formula  space group  system  method  remark  static ε_r  lab value
α-calcium fluoride  -  -  r2SCAN  -  7.2  static permittivity = 6.76 (fluorite, at 1 MHz)
rutile titania  P4₂/mnm  -  PBEsol  -  446.4  static permittivity = 100 (rutile, 298 K)
AlAs (aluminum arsenide)  -  -3% uniaxial strain along [111]  PBEsol  -  11.5  unstrained AlAs (F-43m): static permittivity = 10.06 (300 K, derived from the measured refractive index)
Al₂GaScN₄  Cm  +0.8% biaxial strain in the (010) plane  PBE  -  10.9  -
Li₄PH  I4₁/a  -  r2SCAN+D4  -  14.6  -
ordered Al₀.₅Ga₀.₅N  P4/mmm  +0.5% uniaxial strain along [110]  PBEsol  -  31.0  -
ordered Ge₀.₅Si₀.₅C  P3m1  +1% biaxial strain in the (0001) plane  PBEsol  -  10.9  -
K2NiF4-type C2S  -  +1% biaxial strain in the (110) plane  PBEsol  -  16.6  -
vacancy-ordered double perovskite cesium hexachlorotellurate  Fm3̄m  -0.5% uniaxial strain along [110]  PBEsol  -  7.5  -
Rb₂PtF₆ (rubidium hexafluoroplatinate(IV))  P3̄m1  -  PBE  -  7.5  -
ordered ZrS₁.₅Se₀.₅  P3m1  -  PBE+D3(BJ)  doubtful  42.4  -
wurtzite boron phosphide  -  -  PBE  -  9.2  BP (phase not stated): static permittivity = 11 (zero frequency)